| Compound | Symmetry | Theory | ΔH_f [eV atom⁻¹] | lab value |
|---|---|---|---|---|
| FeBe4Al | F-43m, No. 216 | r2SCAN | -0.19 | - |
| LaBi2 | Cmce, No. 64 | r2SCAN | -0.86 | - |
| Cs3AuSi4 | Pmmn, No. 59 | HSE06 | -0.16 | - |
| L12 triiron aluminide | Pm-3m, No. 221 | r2SCAN | -0.18 | Fe3Al (Fm-3m): formation enthalpy = -78 kJ/mol, or -0.202 eV/atom (assessed experimental data) |
| Co7Ni8Ga | I4/mmm, No. 139 | r2SCAN | -0.05 | - |
| Pd3Au2Cd | C2/m, No. 12 | r2SCAN | -0.28 | - |
| Os2IrSi4 | I41/a, No. 88 | r2SCAN | -0.38 | - |
| Sr3NiO4 | Pnma, No. 62 | r²SCAN+rVV10 | -2.49 | - |
| Al2Ti2GeO9 | C2/c | HSEsol | -2.93 | - |
| KLiZnSbP | P4/nmm | rev-vdW-DF2 | -0.46 | - |
| Ag2AuSn5P6 | I-42m | r2SCAN | -0.04 | - |
| Au3NbTe3Se | R3m, No. 160 | r²SCAN+rVV10 | 0.14 | - |